r2SCAN+U run on La2ZnNiO6 in P21/c finished: volume = 11.5 Å³/atom
DFT (r2SCAN) run on AgF₃ (silver trifluoride) in P3₂21 finished: volume = 14.3 Å³/atom
DFT (r2SCAN) run on GeO₂ (germanium oxide) in Pnma finished: volume = 10.1 Å³/atom [lab value: GeO2 (P42/mnm): volume 9.21 Å³/atom (diffraction)]
DFT (r2SCAN) run on La3 Sb2 Se3 in I4/mmm finished: volume = 29.3 Å³/atom
hybrid DFT (HSE06) run on Co7 F16 Sr1 in Fm-3m finished: volume = 11.1 Å³/atom
r2SCAN+rVV10 run on Li3InO3 in R-3c finished: volume = 11.0 Å³/atom [lab value: Li3InO3 (P-3c1): volume 9.91 Å³/atom (diffraction)]
DFT (r2SCAN) run on RbBa2Pt8 in Cm finished: volume = 20.4 Å³/atom
r2SCAN+rVV10 run on Ba1 Pb1 Se2 Sn1 Te1 in Pmn2₁ finished: volume = 32.7 Å³/atom
r2SCAN+U run on B2 Fe1 Ir1 O6 in R-3 finished: volume = 9.1 Å³/atom
r2SCAN+rVV10 run on Cs1 Ir2 Ni1 Te6 in P-31m finished: volume = 35.6 Å³/atom
r2SCAN+rVV10 run on Na1 Ta1 Te2 in P6₃/mmc finished: volume = 24.9 Å³/atom
r2SCAN+rVV10 run on Pt2Ga2Al in P-4c2 finished: volume = 16.0 Å³/atom
DFT (r2SCAN) run on Bi1 O4 Sc1 in Cmmm finished: volume = 12.9 Å³/atom
r2SCAN+rVV10 run on Sb₂Te₃ (antimony tritelluride) in Pnma finished: volume = 33.7 Å³/atom [lab value: Sb2Te3 (R-3m): volume 31.97 Å³/atom (302 K, diffraction)]
r2SCAN+rVV10 run on Ag2 Cd1 Se4 Sn1 in Pc finished: volume = 27.6 Å³/atom
r2SCAN+rVV10 run on ordered MgHf₀.₅Ti₀.₅N₂ in C2/c finished: volume = 10.5 Å³/atom